SrThO$_3$ (strontium thorate) in R3c, (10-10) face / r2SCAN meta-GGA / surface energy γ 1.22 J/m2
Zn$_{15}$Hf$_{16}$RuO$_{48}$ in R3 / the Bethe-Salpeter equation (on r2SCAN's bands) / BSE binding energy of the lowest singlet exciton 1.482 eV / exciton singlet–triplet splitting 476.0 meV
Ti$_3$Al$_5$ in C2/m / r2SCAN meta-GGA / ΔH$_f$ -0.43 eV atom⁻¹
Ba$_4$CaHg$_2$Si$_2$ in I4/mcm, face: (0 0 1) / r2SCAN+rVV10, with faces that a learned potential relaxed and DFT didn't / E$_f$ (5 nm NP, from slabs relaxed by MLIP, not DFT) -0.304 eV atom⁻¹
MoPo$_2$ in P6$_3$/mmc / r2SCAN+rVV10 / rigidity modulus 26 GPa / Young's modulus of elasticity 63 GPa
Hf$_3$Si$_4$SbTe in Cmcm / r2SCAN meta-GGA / ΔH$_f$ -0.59 eV atom⁻¹
Mg$_8$SbP$_3$N$_{12}$ in Cm / HSE06 hybrid DFT / theoretical electronic band gap 3.90 eV
(100)-oriented Hg$_4$Ti$_6$Ta$_4$O$_{25}$ surface in P2/c / r2SCAN+U / surface energy γ 0.58 J/m2
Si$_6$C$_6$H$_7$ in Cm, neutral V$_{\mathrm{Si}}$ defect, silicon chemical potential at its upper limit / r2SCAN meta-GGA / defect formation enthalpy ΔH$_f$ 0.23 eV
(100)-oriented NaDyO$_2$ surface in I4$_1$/amd, against: CdTe / band alignment (HSE06, as a correction to r2SCAN+rVV10) (remark: 4f levels left out) / HSE06 conduction band offset relative to CdTe for the most stable surface 4.55 eV / HSE06 hole injection barrier from CdTe at the lowest-energy surface -0.25 eV / lower of the HSE06 electron and hole injection barriers from CdTe -0.25 eV
Ba$_4$AsTe$_2$Br in I4/mmm / r2SCANh / ΔH$_f$ -2.04 eV atom⁻¹
CsHf$_6$Si$_{10}$Te$_2$ in P-4m2 / r2SCAN meta-GGA / density 7.87 g cm⁻³ / formation energy with respect to competing phases 46 meV per atom / energy of cohesion 5.40 eV atom⁻¹ / total density of states (TDOS) at E$_F$ 0.21 per eV per atom
MnF$_2$ (manganese(II) fluoride) in Pca2$_1$ / r2SCAN+U / average volume per atom 11.8 Å³/atom [experimental value: MnF2 (P42/mnm): volume = 13.10 Å³/atom (diffraction)]
Ti$_5$Pd$_2$C$_4$ in R-3m / r2SCAN meta-GGA / net magnetic moment μ 0.00 μB per atom
BaLaTi$_4$As$_4$O$_2$ in P4/mmm / r2SCAN meta-GGA / average volume per atom 19.0 Å³/atom
(11-20)-oriented Al$_8$B$_4$C$_3$ surface in R-3c / r2SCAN meta-GGA / E$_{vac}$ − E$_{VBM}$ 3.79 eV
TiInB in P-6m2 / r2SCAN meta-GGA / energy of cohesion 5.04 eV atom⁻¹ / total density of states (TDOS) at E$_F$ 0.349 per eV per atom
La$_2$BN$_3$ in Cmcm / r2SCAN meta-GGA / net magnetic moment μ 0.00 μB per atom
SmRuGe in I4/mmm / r2SCAN meta-GGA / ΔH$_f$ -0.79 eV atom⁻¹
BaIn2SiSe2S4 in P31 / HSE06+D3 / theoretical electronic band gap 3.02 eV
CsAuTlIn3 in Cmcm / r2SCAN+rVV10 / ΔH$_f$ -0.17 eV atom⁻¹
(10-1)-oriented NaLi$_3$TiTeSe$_3$ surface in P2$_1$ / r2SCAN+rVV10 / surface energy γ 0.31 J/m2
SrHf2ZrN4 in P2/m, (111) surface / r2SCAN meta-GGA / work function Φ 1.50 eV
(100)-oriented Tb$_3$Pd$_3$Ga$_8$ surface in Imm2 / RPBE / RPBE adsorption energy of H -0.24 eV
KCaNi$_4$P$_4$ in P4/mmm / r2SCAN meta-GGA / theoretical electronic band gap 0.00 eV
SrSO4 in I41/a / HSE06 hybrid DFT / theoretical smallest direct band-gap energy E$_g$,dir 8.12 eV / density 3.94 g cm⁻³ / formation energy with respect to competing phases 47 meV per atom [experimental value: SrSO4 (celestite (barite type), Pnma): density = 3.97 g/cm³]
(101)-oriented Be$_3$WN$_4$ surface in I-42m / r2SCAN meta-GGA / surface energy γ 1.75 J/m2
LiTi$_7$V$_7$O$_{24}$(SO$_4$) in P1 / r2SCAN+U / bulk modulus K 107 GPa
AcNiIrInGa in P4/nmm / r2SCAN meta-GGA / ΔH$_f$ -0.60 eV atom⁻¹
KGe3TaO9 in P-6c2 / r2SCAN meta-GGA / net magnetic moment μ 0.00 μB per atom
LaCu$_3$Al$_2$Ta$_2$O$_{12}$ in Pn-3, neutral V$_{\mathrm{O}}$ defect, oxygen chemical potential at its upper limit / r2SCAN meta-GGA / defect formation enthalpy ΔH$_f$ 4.72 eV
Rb$_4$Na$_2$Li$_2$SrCa$_7$I$_{24}$ in P1 / r2SCAN+rVV10 / average volume per atom 42.9 Å³/atom